Simulation summary

trigonal cobalt aluminide (No. 164) by PBEsol => density 5.735 g/cm³, mean distance to the nearest neighbour 2.427 Å, lattice constant a 2.683 Å, lattice constant c 7.982 Å, mean distance from the Al site to its 12 nearest neighbours 2.657 Å; vs observed: CoAl (Pm-3m): density 6.04 g/cm³
orthorhombic Pt4Ni2CuAgAl8 (No. 44), +1% (001) biaxial strain by PET-OMat-S (machine-learned potential) => energy relative to the unstrained cell 1.086 meV/atom, mean in-plane stress, positive in tension 1.255 GPa
orthorhombic Fe2PtNi (No. 25) by EAM (force field) => lowest optical phonon at the zone centre (negative if imaginary) 73.32 cm⁻¹
orthorhombic manganese telluride (No. 63), uniaxially strained by -3% along [010] by MACE-MPA-0 (machine-learned potential) (remark: doubtful: it relaxed to a cell whose proportions differ from the given one's by over 8%) => energy relative to the unstrained cell 3.139 meV/atom, uniaxial stress, positive in tension -1.399 GPa
orthorhombic ordered Sc0.75Al0.25N (No. 65), uniaxially strained by +2% along [001] by PBEsol => volume 10.6 Å³ per atom
germanium disulfide, 2D sheet by PBEsol (remark: without LO-TO splitting) => highest zone-center phonon 465 cm⁻¹
monoclinic ordered Ta0.25Nb0.75N (No. 12), at p = 10 GPa by PBEsol => density of states within about 0.2 eV of the Fermi level 0.411 states/eV per atom
tetragonal LaGe2TaO8 (No. 119) by PBEsol => density 6.511 g/cm³, mean distance to the nearest neighbour 1.843 Å, lattice constant a 6.969 Å, lattice constant c 6.230 Å, mean distance from the Ge site to its 4 nearest neighbours 1.767 Å
cubic MnFe (No. 221) by PBE => bulk modulus 226 GPa
cubic cesium silver antimony bromide by PBE => formation energy -1.18 eV per atom
orthorhombic ordered Hf0.375Ti0.625Si (No. 25), at p = 10 GPa by optB88-vdW => density of states within about 0.4 eV of the Fermi level 0.511 states/eV per atom
monoclinic Ga5AlAs6 (No. 8) by GFN1-xTB (tight binding) => volume 23.6 Å³ per atom
monoclinic Li2TaNbO6 (No. 12) by PBEsol => density 5.347 g/cm³, mean distance to the nearest neighbour 1.976 Å, lattice constant a 5.040 Å, lattice constant b 9.596 Å, lattice constant c 10.09 Å, β of the conventional cell 102.4 °
orthorhombic sulfuric acid (No. 19) by HSE06@PBE => computed band gap 8.47 eV
monoclinic ordered Sc0.25Al0.75N (No. 6) by PBEsol => volume 11.3 Å³ per atom
tetragonal Pb2HfTiO6 (No. 123), at p = 8 GPa by MACE-MPA-0 (machine-learned potential) => volume 12.9 Å³ per atom
tetragonal ordered W0.5Mo0.5O3 (No. 103), -1.5% (100) biaxial strain by RPBE => computed smallest direct gap 0.850 eV
4H-silicon carbide, +0.5% (0001) biaxial strain by non-SCC DFTB (tight binding) => lowest optical phonon at the zone centre (negative if imaginary) 201.0 cm⁻¹
ilmenite sodium antimonate, +2.4% (0001) biaxial strain by revPBE => energy relative to the unstrained cell 12.01 meV/atom, mean in-plane stress, positive in tension 5.326 GPa
monoclinic TaTi2SnSe8 (No. 10), at p = 1 GPa by PBE+D3(BJ) (remark: doubtful) => density of states within about 0.4 eV of the Fermi level 0.367 states/eV per atom
tetragonal AgBiO2 (No. 99), at p = 1.5 GPa by HSE06 => computed band gap 0.76 eV
monoclinic Sn2PbSi5 (No. 6) by PET-OMat-S (machine-learned potential) => lowest optical phonon at the zone centre (negative if imaginary) 47.03 cm⁻¹
Sr2HfNbO6 (P4/mmm) by PBE => formation energy -3.03 eV per atom
InGa5Te6, 2D sheet, biaxial strain ε∥ = +1.2% by PBE0@PBE => electron affinity 3.09 eV
monoclinic Li3SbNi2O6 (No. 12), C2/m ordering, 56% unlike pairs by HSEsol => magnetic moment 0.33 μB per atom
rhombohedral Ba2OTe (No. 166) by r2SCAN => hole mass (harmonic mean over directions) 0.520 m_e
rhombohedral ordered ZnS0.6Se0.4 (No. 160) by r2SCAN+D3(BJ)-ATM => volume 20.6 Å³ per atom
hexagonal boron nitride, initial space group P63/mmc by rev-vdW-DF2 => volume 8.9 Å³ per atom; vs observed: volume 9.04 Å³/atom (diffraction)
HfO2 (P42/nmc) by PBE => computed smallest direct gap 4.827 eV; vs observed: HfO2 (phase not stated): smallest direct gap 5.9 eV
cubic AlCNi3 (No. 221) by LDA => density of states within about 0.2 eV of the Fermi level 0.389 states/eV per atom
NiAs-type molybdenum mononitride, +1.5% (0001) biaxial strain by PET-OMat-S (machine-learned potential) => energy relative to the unstrained cell 8.026 meV/atom, mean in-plane stress, positive in tension 8.328 GPa
NaBiS2 (I41/amd), +1% biaxial strain in the (001) plane by PBEsol => volume 23.3 Å³ per atom